Computed values

When Hf1 K2 Li2 S4 [C2/m] (under +3.38% shear between [010] and [001]) is calculated with DD-RSH-CAM, the computed E$_g$ is 3.22 eV. When Co1 Ir3 [I4/mmm] (uniaxial strain ε = +2% along [001]) is calculated with DFT (r2SCAN), the computed E$_g$ is 0.00 eV. When α-tin(II) sulfide (biaxial ε$_∥$ = +1.6%, (001) plane) is calculated with LC-ωPBE, the computed E$_g$ is 5.51 eV. Experiment gives unstrained SnS (alpha-SnS, orthorhombic Pnma) a band gap of 1.05 eV. When Cu1 Mg1 O6 Zn4 [P3] is calculated with DFT-LDA, the computed E$_g$ is 0.00 eV. When Al1 Pb3 Pd2 [Fmm2] is calculated with DFT (r2SCAN), the computed E$_g$ is 0.00 eV. We ran r2SCAN+D3(BJ) on C26H10N4 [P-1] (at 4 GPa) and found that its computed E$_g$ is 0.47 eV. When Ru2NiGeSi2 [P4/mmm] is calculated with DFT (PBEsol), the computed E$_g$ is 0.00 eV. When Co3 Ge1 Si1 [Cmcm] is calculated with DFT (PBEsol), the computed E$_g$ is 0.00 eV. When A-type scandia is calculated with hybrid DFT (HSE06), the computed E$_g$ is 5.20 eV. Experiment gives Sc2O3 (Ia-3) a band gap of 6.0 eV (approximate). We ran DFT-LDA on Br1 Li1 O2 [Cmcm] (lattice parameters set to LiO$_2$Cl values) and found that its computed E$_g$ is 1.25 eV. We ran DFT (PBEsol) on Mg1 Se2 Te2 Zn3 [Cmmm] (lattice parameters set to MgCd$_3$Se$_2$Te$_2$ values) and found that its computed E$_g$ is 0.00 eV. We ran B3LYP on hexagonal cadmium telluride (biaxial ε$_∥$ = +1.6%, (10$\bar{1}$0) plane) and found that its computed E$_g$ is 1.51 eV. In experiments on CdTe (P63mc), the band gap is 1.47 eV (film, UV-Vis absorption).